## HfBa₂O₄ (space group I4/mmm, No. 139), at 15 GPa
HSE06 hybrid DFT results
unit cell dimension a: 4.023 Å
c: 12.95 Å
theoretical density: 8.192 g/cm³
nearest-neighbor distance averaged over all atoms: 2.162 Å
avg. 1NN shell distance (Ba site): 2.490 Å

## CoMoGe (space group Pnma, No. 62), at 6 GPa
r2SCAN meta-GGA results
unit cell dimension a: 6.053 Å
lattice parameter b: 3.679 Å
c: 6.942 Å
theoretical density: 9.775 g/cm³
nearest-neighbor distance averaged over all atoms: 2.375 Å
smallest separation between any molybdenum atom and another atom: 2.548 Å

## WTe₃ (space group Cmcm, No. 63)
r2SCAN+rVV10 results
unit cell dimension a: 3.564 Å
lattice parameter b: 13.72 Å
c: 8.422 Å
theoretical density: 9.138 g/cm³
nearest-neighbor distance averaged over all atoms: 2.802 Å
shortest bond length from W to its first coordination sphere: 2.760 Å

## In₂Y₂SeS₅ (space group Cm, No. 8)
HSE06+D3 results
unit cell dimension a: 19.91 Å
lattice parameter b: 4.019 Å
c: 6.962 Å
theoretical density: 4.114 g/cm³
nearest-neighbor distance averaged over all atoms: 2.530 Å
angle between the a and c axes of the conventional cell: 110.4 deg

## In₅Cu₂Ag (space group Cm, No. 8), -2.4% biaxial strain in the (001) plane
r2SCAN meta-GGA results
unit cell dimension a: 9.169 Å
lattice parameter b: 3.086 Å
c: 11.82 Å
theoretical density: 8.174 g/cm³
nearest-neighbor distance averaged over all atoms: 2.800 Å
shortest bond length from Ag to its first coordination sphere: 2.831 Å

## Sc8ZrN6 (space group R-3)
r2SCAN meta-GGA results
unit cell dimension a: 5.574 Å
c: 23.78 Å
theoretical density: 4.164 g/cm³
nearest-neighbor distance averaged over all atoms: 2.195 Å
shortest bond length from Zr to its first coordination sphere: 2.296 Å
distance from zirconium to the furthest atom in its first coordination sphere: 2.296 Å

## TaLa₃S₇ (space group Cmcm, No. 63), +2% biaxial strain in the (001) plane
HSE06 hybrid DFT results
unit cell dimension a: 13.70 Å
lattice parameter b: 8.803 Å
c: 9.064 Å
theoretical density: 4.995 g/cm³
nearest-neighbor distance averaged over all atoms: 2.612 Å
shortest bond length from S to its first coordination sphere: 2.414 Å

## USbAsO₆, sheet
HSE06 hybrid DFT results
unit cell dimension a: 4.038 Å
lattice parameter b: 13.38 Å
nearest-neighbor distance averaged over all atoms: 1.828 Å
thickness between the outermost atoms: 3.265 Å
shortest bond length from U to its first coordination sphere: 1.748 Å
distance from uranium to the furthest atom in its first coordination sphere: 1.760 Å

## CoLiC₄O₄ (space group P4̄3m, No. 215), at 6 GPa
HSE06 hybrid DFT results
unit cell dimension a: 5.345 Å
theoretical density: 1.934 g/cm³
nearest-neighbor distance averaged over all atoms: 1.273 Å
shortest bond length from Co to its first coordination sphere: 1.696 Å
distance from cobalt to the furthest atom in its first coordination sphere: 1.696 Å
volume strain εV: -11.91 %
measured: CoLiC4O4 (P-43m) at ambient pressure: a = 5.542 Å (crystal structure determination)

## CdIn₂Te₂ (space group P2₁/m, No. 11)
r2SCAN meta-GGA results
unit cell dimension a: 6.717 Å
lattice parameter b: 4.301 Å
c: 10.98 Å
theoretical density: 6.323 g/cm³
nearest-neighbor distance averaged over all atoms: 2.941 Å
angle between the a and c axes of the conventional cell: 98.44 deg

## Sn₄Au₂PdCo (space group C2/m, No. 12)
r2SCAN meta-GGA results
unit cell dimension a: 12.97 Å
lattice parameter b: 4.159 Å
c: 7.237 Å
theoretical density: 10.56 g/cm³
nearest-neighbor distance averaged over all atoms: 2.647 Å
angle between the a and c axes of the conventional cell: 123.6 deg

## Y2CoNi4Ge3 (space group P-4m2)
DFT (PBEsol) results
unit cell dimension a: 3.954 Å
c: 9.663 Å
theoretical density: 7.579 g/cm³
nearest-neighbor distance averaged over all atoms: 2.469 Å

## hexagonal tantalum diboride, +1.2% uniaxial strain along [11-20]
r2SCAN meta-GGA results
unit cell dimension a: 3.100 Å
c: 3.295 Å
theoretical density: 12.19 g/cm³
nearest-neighbor distance averaged over all atoms: 1.997 Å
shortest bond length from Ta to its first coordination sphere: 2.429 Å
distance from tantalum to the furthest atom in its first coordination sphere: 2.440 Å
measured: unstrained TaB2 (AlB2 type, P6/mmm): a = 3.098, c = 3.227 Å, density 12.6 g/cm³ (X-ray density)

## Nb3Sb2 (space group R-3m), at 2 GPa
r2SCAN meta-GGA results
unit cell dimension a: 5.824 Å
c: 21.53 Å
theoretical density: 8.227 g/cm³
nearest-neighbor distance averaged over all atoms: 2.865 Å
shortest bond length from Sb to its first coordination sphere: 2.864 Å
distance from antimony to the furthest atom in its first coordination sphere: 2.997 Å

## wolframite-type nickel molybdate, +1.6% uniaxial strain along [010]
HSE06 hybrid DFT results
unit cell dimension a: 4.579 Å
lattice parameter b: 5.777 Å
c: 4.839 Å
theoretical density: 5.674 g/cm³
nearest-neighbor distance averaged over all atoms: 1.849 Å
shortest bond length from Ni to its first coordination sphere: 2.040 Å

## Sn₂Zn₂CaBa (space group Imm2, No. 44), at 2 GPa
r2SCAN meta-GGA results
unit cell dimension a: 4.589 Å
lattice parameter b: 18.09 Å
c: 7.925 Å
theoretical density: 5.507 g/cm³
nearest-neighbor distance averaged over all atoms: 2.893 Å
shortest bond length from Ba to its first coordination sphere: 3.467 Å